DFT results

* Cr₂PdTe₆ in #162, at p = 8 GPa: PBEsol+SOC density of electronic states g(E) within roughly 0.2 eV on either side of the Fermi level 0.426 states/eV per atom, maximum local spin moment 2.484 Bohr magnetons, maximum absolute site-resolved orbital moment m_orb 0.015 Bohr magnetons
* AgSbTe₂ in #38, cell parameters taken from AuSbTe₂: HSE06 density of electronic states g(E) within roughly 0.2 eV on either side of the Fermi level 0.268 states/eV per atom, average v_F 6.842 10⁵ m/s
* ZnAl₂O₄ in #63: rigid-ion Morse (force field) (remark: without LO-TO splitting) maximum zone-center phonon frequency (no LO-TO splitting) 867 cm⁻¹ [measured: ZnAl2O4 (Fd-3m): highest zone-centre phonon = 758 cm⁻¹ (single crystal, Raman)]
* ZrNi₂Si₂ in #139, under biaxial strain of -1% in the (001) plane: CHGNet 0.3.0 (machine-learned potential) energy relative to the unstrained structure 1.280 meV/atom, average in-plane stress (tensile positive) -1.405 GPa
* stannite-type Cu₂HgSnSe₄, under biaxial strain of +2% in the (001) plane: PBEsol energy relative to the unstrained structure 3.326 meV/atom, average in-plane stress (tensile positive) 1.102 GPa
* C₆HBr₂N₃O₆ in #5, at p = 1.5 GPa: rVV10 lowest Γ-point phonon frequency excluding acoustic modes (imaginary reported as negative) 50.15 cm⁻¹
* SrAuGa in #62: SevenNet-l3i5 (machine-learned potential) lowest Γ-point phonon frequency excluding acoustic modes (imaginary reported as negative) 37.20 cm⁻¹
* NiPt₂Cu₃ in #47: HSE12s (remark: doubtful) lowest Γ-point phonon frequency excluding acoustic modes (imaginary reported as negative) -233.1 cm⁻¹